Ge2 Sb1 Sc1 Te5 (R3m, #160) by r²SCAN+rVV10 → ΔHf -0.43 eV atom⁻¹
Ga1 Lu3 O6 (Cm, #8) by PBEsol (remark: doubtful: it includes the strain energy of another functional's geometry) → ΔHf -3.02 eV atom⁻¹
Cu4 Ga1 O8 V1 (I-4m2, #119) by LDA (remark: doubtful: it includes the strain energy of another functional's geometry) → ΔHf -1.39 eV atom⁻¹
Al1 Sc1 Si1 (P-6m2, #187) by PET-OMat-S (machine-learned potential) → ΔHf -0.44 eV atom⁻¹
ordered Cd0.25Mg0.25Hg0.5S0.25Te0.75 (Aem2, #39) by PET-OMat-S (machine-learned potential) → ΔHf -0.42 eV atom⁻¹
B2 In1 N3 (Cm, #8) by PET-OMat-S (machine-learned potential) (remark: doubtful: it includes the strain energy of another functional's geometry) → ΔHf -0.35 eV atom⁻¹
N3 Ta5 W1 (Cm, #8) by r²SCAN → ΔHf -0.88 eV atom⁻¹
ordered Ga0.375Al0.625N (P3m1, #156), P3m1-type order, 25% pairs of dissimilar atoms by r²SCAN (remark: doubtful: it includes the strain energy of another functional's geometry) → ΔHf -1.30 eV atom⁻¹
ordered CoNiGe0.5Si1.5 (Pm, #6) by optB86b-vdW → ΔHf -0.46 eV atom⁻¹
As2 B1 In6 P5 (I4mm, #107) by PET-OMAD-S (machine-learned potential) → ΔHf 0.10 eV atom⁻¹
Pd1 Si4 Ti1 (R-3m, #166) by PBEsol → ΔHf -0.37 eV atom⁻¹
Nb1 S5 Ta1 (I4mm, #107) by PBEsol → ΔHf -0.49 eV atom⁻¹
Co2 Hf1 O8 W1 (Amm2, #38) by r²SCAN+rVV10 (remark: not the ground state; doubtful: it includes the strain energy of another functional's geometry) → ΔHf -1.98 eV atom⁻¹
PtNi (Pmmn) by PBEsol → ΔHf -0.04 eV atom⁻¹ [observed: PtNi (P4/mmm): formation enthalpy -19 kJ/mol (298 K, calorimetry)]
Co1 Ni2 Si6 (Immm, #71) by optB86b-vdW (remark: doubtful: it includes the strain energy of another functional's geometry) → ΔHf -0.41 eV atom⁻¹
Cu5 O4 Tl3 (C2, #5) by PBE (remark: doubtful: it includes the strain energy of another functional's geometry) → ΔHf -0.46 eV atom⁻¹
In3GaAsSb3 (Pmm2) by WC (remark: doubtful: it includes the strain energy of another functional's geometry) → ΔHf -0.08 eV atom⁻¹
tantalum nitride (P63mc, #186) by PBE → ΔHf -0.77 eV atom⁻¹ [observed: TaN (phase not stated): formation enthalpy -58.2 kcal/mol (298 K)]
Hg1 Li1 Sn1 (P63/mmc, #194) by MACE-MPA-0 (machine-learned potential) → ΔHf -0.19 eV atom⁻¹
SrBeTiPb2 (P4/nmm) by PET-OMat-S (machine-learned potential) → ΔHf -0.02 eV atom⁻¹
VPt3SSe7 (P3m1) by rev-vdW-DF2 → ΔHf -0.46 eV atom⁻¹
Cr9Os5Pt (Cmm2) by PBE → ΔHf 0.11 eV atom⁻¹
InGa3N2Sb2 (R3m) by PBE → ΔHf 0.21 eV atom⁻¹
ilmenite nickel titanate by PBE → ΔHf -2.10 eV atom⁻¹ [observed: formation enthalpy -2.4924 eV/atom (298 K)]